Calculations on ordered Ga$_{0.875}$Al$_{0.125}$Te$_{0.375}$Se$_{0.625}$ [P3m1] (P = 8 GPa) with r2SCAN+D3(BJ) yield a computed min. direct gap of 1.266 eV.
With WC, we obtain for MgCuAlTe3 [Cm] a computed min. direct gap of 0.931 eV.
With DFT (PBEsol), we obtain for Cl6 In1 Tl1 [R-3] a computed min. direct gap of 1.348 eV.
With r2SCAN0, we obtain for Cd2Pb3Sn3S8 [Pmm2] (+1.5% uniaxial strain along [100]) a computed min. direct gap of 0.928 eV.
Experimentally, La1 N2 O1 Ta1 (alloy, Imma) has a band gap of 2.0 eV (optical measurement). Calculations on La1 N2 O1 Ta1 [Fmmm] with B3PW91 yield a computed min. direct gap of 2.022 eV.
With r2SCAN+D3(BJ), we obtain for Br3 C6 F3 [C2/c] a computed min. direct gap of 3.171 eV.
With r2SCAN+rVV10, we obtain for As1 H1 Sr1 [R3m] (ε$_{biax}$ = +1.5% in the (0001) plane, all other strains zero) a computed min. direct gap of 2.024 eV.
Experiment gives Li4SnS4 (orthorhombic, Pnma) a band gap of 3.54 eV. With DFT (PBEsol), we obtain for lithium orthothiostannate (Li$_{4}$SnS$_{4}$) [I-42m] a computed min. direct gap of 2.678 eV.
With hybrid DFT (HSE06), we obtain for As1 Cd6 Cs3 P5 Rb3 [P31m] (ε_[1-100] = -0.75%, uniaxial) a computed min. direct gap of 0.835 eV, an E$_{strain}$ of 0.500 meV/atom and a uniaxial tensile stress (negative in compression) of -0.543 GPa.
Measurements on AgCuS (room-temperature orthorhombic (beta), Cmc21) find a band gap of 0.9 eV (optical diffuse reflectance). With hybrid DFT (HSE06), we obtain for AgCuS [Cmcm] a computed min. direct gap of 1.088 eV.
Calculations on C14H10Br2 [P21/c] (at 1.5 GPa) with HSE06+D3 yield a computed min. direct gap of 4.505 eV and an orientationally averaged effective hole mass (harmonic average) of 4.421 m₀.
With MS1, we obtain for C$_{18}$H$_{4}$F$_{4}$N$_{4}$O$_{4}$ [P-1] a computed min. direct gap of 2.266 eV.
Calculations on Mg6SSeTe4 [P3m1] with mBJ yield a computed min. direct gap of 2.922 eV.
Calculations on Al1 As4 Ga6 N3 [Imm2] (+1.12% shear, axes [010] and [001]) with DFT (r2SCAN) (remark: doubtful: the gap is so narrow that the bands may be crossed or inverted) yield a computed min. direct gap of 0.022 eV.
With GW (G0W0@HSE06), we obtain for Cd1 Cu2 Ge1 S3 Te1 [Cm] a computed min. direct gap of 1.216 eV.
Calculations on Co2 Ga1 Nb2 Sb1 [I-42d] with DFT (PBEsol) yield a computed min. direct gap of 0.745 eV.
With DFT (r2SCAN), we obtain for Ag2 Bi2 O4 Se2 Zr1 [I4/mmm] (-0.75% equibiaxial strain in (001)) a computed min. direct gap of 1.479 eV.
In the lab, Al3 B4 O12 Y1 (R32) at ambient pressure shows an optical gap of 7.5 eV (ultraviolet transmission cutoff). With GW (G0W0@r2SCAN), we obtain for Al3 B4 O12 Y1 [R32] (P = 16 GPa) a computed min. direct gap of 8.669 eV.
Experimentally, Nb2O5 (orthorhombic, Pbam) has a band gap of 3.5 eV. Calculations on M-niobium pentoxide with r2SCAN0 yield a computed min. direct gap of 4.295 eV.
In experiments on LaF3 (P-3c1), the band gap is 10.0 eV (approximate). With hybrid DFT (HSE06), we obtain for lanthanum fluoride (LaF$_{3}$) [P6$_{3}$/mmc] a computed min. direct gap of 9.652 eV and a median ħω of optical transitions of 15.00 eV.
Experimentally, SiC (3C, F-43m) has a smallest direct gap of 6.0 eV (298 K). With hybrid DFT (HSE06), we obtain for 27H-silicon carbide a computed min. direct gap of 4.077 eV.
With B3PW91, we obtain for Al1 La1 O5 Ti1 [C2/c] a computed min. direct gap of 5.634 eV.
Experiment gives unstrained Ag2 Ge1 S3 (Cmc21) a smallest direct gap of 2.13 eV (powder, UV-vis diffuse reflectance). With SCAN0, we obtain for Ag2 Ge1 S3 [Cmc2$_{1}$] (+2.4% equibiaxial strain in (100)) a computed min. direct gap of 2.616 eV.
Calculations on C$_{26}$H$_{10}$N$_{4}$Se$_{4}$ [P-1] with HISS+SOC yield a computed min. direct gap of 0.959 eV.
In experiments on unstrained Se (P3221), the smallest direct gap is 1.95 eV (at an unstated temperature). With TASK, we obtain for selenium (Se) [C222$_{1}$] (ε_[100] = +1%, uniaxial) a computed min. direct gap of 1.875 eV.
With hybrid DFT (HSE06), we obtain for Ag3 Bi4 La3 [I-43d] a computed min. direct gap of 0.987 eV.
With hybrid DFT (HSE06), we obtain for ordered Cd$_{0.4}$Zn$_{0.6}$Se$_{0.6}$Te$_{0.4}$ [R3m] a computed min. direct gap of 0.836 eV.
Calculations on I2 La2 Pb1 [R-3m] (+1% equibiaxial strain in (001)) with evGW0@r2SCAN yield a computed min. direct gap of 1.121 eV and a median ħω of optical transitions of 2.886 eV.
With mBJ, we obtain for Pb7 S8 Sn1 [Fm-3m] a computed min. direct gap of 0.673 eV.
With HSE06+D3(BJ), we obtain for AgAuS2 [C2/m] (+1.5% biaxial strain in the (010) plane) (remark: doubtful) a computed min. direct gap of 1.630 eV.
With GLLB-SC, we obtain for Cu1 Ga1 Mg2 Se4 [I-4] (P = 6 GPa) a computed min. direct gap of 3.050 eV.
With GLLB-SC, we obtain for strontium zirconate (SrZrO$_{3}$) [Pnma] (ε_[100] = -1.2%, uniaxial) a computed min. direct gap of 6.899 eV.